Simulation summary

Cu2ZnGeTe2S2 in C2 / HSE06 / calculated minimum direct band gap: 1.02 eV / calculated band-gap energy (incl. SOC): 0.92 eV
ilmenite-type NiMnO3 in R-3 / r²SCAN / calculated minimum direct band gap: 1.77 eV [experimental value: NiMnO3 (rhombohedral, R-3): band gap = 2.2 eV (nanostructure, UV-visible absorption)]
ordered SiTe0.25Se0.75 in Pmn21 / HSE06 / calculated minimum direct band gap: 0.52 eV / calculated band-gap energy (incl. SOC): 0.31 eV
Sr3Sn2O7 in Cmcm / HSE06 / calculated minimum direct band gap: 4.26 eV / calculated band-gap energy (incl. SOC): 4.14 eV / density ρ: 5.99 g/cm³ / decomposition energy ΔEd (compound minus competing phases): 2 meV/atom
tin monoxide (SnO) in Cmce / HSE06 / calculated minimum direct band gap: 2.40 eV / calculated band-gap energy (incl. SOC): 2.03 eV [experimental value: SnO (P4/nmm): smallest direct gap = 2.27 eV, band gap = 0.7 eV (indirect, optical absorption)]
spinel CdSc2S4 / r²SCANh / calculated minimum direct band gap: 1.97 eV / calculated band-gap energy (incl. SOC): 1.94 eV / density ρ: 3.52 g/cm³ / decomposition energy ΔEd (compound minus competing phases): -25 meV/atom [experimental value: band gap = 2.3 eV (spinel)]
ZnGa2GeN4 in P1 / HSE06 / calculated minimum direct band gap: 2.92 eV / calculated band-gap energy (incl. SOC): 2.92 eV / density ρ: 6.08 g/cm³ / decomposition energy ΔEd (compound minus competing phases): 19 meV/atom [experimental value: ZnGa2GeN4 (alloy, P63mc): band gap = 3.02 eV]
KNaLaTaO5 in P4/nmm / HSE06 / calculated minimum direct band gap: 5.21 eV